Computed values

monoclinic PdFeAs2Se2 [P21]
functional: DFT (PBEsol)
shortest distance from Se to its first shell of neighbours: 2.324 Å
longest distance from Se to its first shell of neighbours: 2.584 Å

monoclinic W2ZnCdO8 [P2], (001) biaxial strain, ε = -3%
functional: DFT (PBE)
calculated band gap: 2.81 eV

orthorhombic ZrHf3O8 [Amm2], (100) biaxial strain, ε = +0.8%
functional: PET-OMAD-S+D3(BJ) (machine-learned potential)
volume: 10.8 Å³/atom

hexagonal TaMoS4 [P-6m2], at the lattice parameters of MoReS4
functional: rev-vdW-DF2
mean distance to the nearest neighbour: 2.426 Å
mean distance from the Ta site to its 6 nearest neighbours: 2.444 Å

Sr4Bi3 [I-43d]
functional: SCAN
remark: doubtful: the average over energy may be far from the value at the Fermi level itself, and can even change the other way
density of states within about 0.4 eV of the Fermi level: 0.516 states/eV per atom

trigonal Pb3Ge5 [P3m1]
functional: PET-OMat-S (machine-learned potential)
remark: doubtful: it relaxed to a cell whose proportions differ from the given one's by over 8%
volume: 30.0 Å³/atom

orthorhombic NiPdPtMn [Pmmm]
functional: TPSS
density of states within about 0.2 eV of the Fermi level: 0.793 states/eV per atom
mean Fermi velocity: 3.659 10⁵ m/s
spin polarisation near the Fermi level: -1.44 %
largest spin moment on one atom: 3.614 μB

Si4C3Ge [P3m1]
functional: DFT-LDA
volume: 12.6 Å³/atom

monoclinic Ni2Pt2SiGe3 [Pm]
functional: DFT (PBEsol)
volume: 14.4 Å³/atom

orthorhombic tantalum digermanide [Fddd]
functional: DFT (PBE)
density of states within about 0.2 eV of the Fermi level: 0.396 states/eV per atom

orthorhombic Ni2PdPt3Fe2 [Pmm2], uniaxially strained by -1.6% along [001]
functional: DFT (PBEsol)
volume: 13.1 Å³/atom

orthorhombic GaCuAsCl [I212121], pressurized to 4 GPa
functional: DFT (PBE)
lattice constant a: 5.643 Å
lattice constant b: 5.833 Å
lattice constant c: 10.29 Å
density: 4.779 g/cm³
mean distance to the nearest neighbour: 2.360 Å
shortest distance from As to its first shell of neighbours: 2.320 Å

Sn3Ge5 [P3m1]
functional: SCAN
remark: doubtful: it includes the strain energy of another functional's geometry
energy of formation: 0.10 eV/atom

Y2NiSiS6 [P4/mmm]
functional: DFT (PBEsol)
remark: without LO-TO splitting
top optical phonon: 429 cm-1

Sr2ZrRuO6 [P4/mmm]
functional: HSE06 hybrid DFT
remark: not the ground state
calculated band gap: 0.00 eV

NiPd [P-3m1]
functional: DFT (PBEsol)
bulk modulus: 206 GPa

trigonal Zr2MoN3 [P-3m1]
functional: PBE+rVV10L
volume: 11.4 Å³/atom

monoclinic SnGeTe2 [Cm], (100) biaxial strain, ε = -1.5%
functional: DFT-LDA
volume: 27.6 Å³/atom

hexagonal NiSc6Te2 [P-62m]
functional: MACE-MPA-0 (machine-learned potential)
volume: 21.8 Å³/atom

orthorhombic Al2In2AsSb3 [Pmm2]
functional: DFT (PBEsol)
longitudinal speed of sound in a polycrystal: 4.137 km/s
transverse speed of sound in a polycrystal: 2.264 km/s
elastic Debye temperature: 241.5 K

hexagonal tungsten(VI) oxide [P6/mmm]
functional: PET-OMAD-S (machine-learned potential)
volume: 15.0 Å³/atom
experimental value: volume = 14.99 Å³/atom (diffraction)

tetragonal Co9NbTaTi [P4mm]
functional: MS2
volume: 11.4 Å³/atom

hexagonal AlNiZr [P-62m]
functional: DFT (PBEsol)
density of states within about 0.2 eV of the Fermi level: 0.534 states/eV per atom

RhRu2Al6 [C2/m], at 15 GPa
functional: DFT (PBE)
lattice constant a: 8.028 Å
lattice constant b: 5.753 Å
lattice constant c: 6.411 Å
density: 5.584 g/cm³
mean distance to the nearest neighbour: 2.455 Å
mean distance from the Ru site to its 10 nearest neighbours: 2.531 Å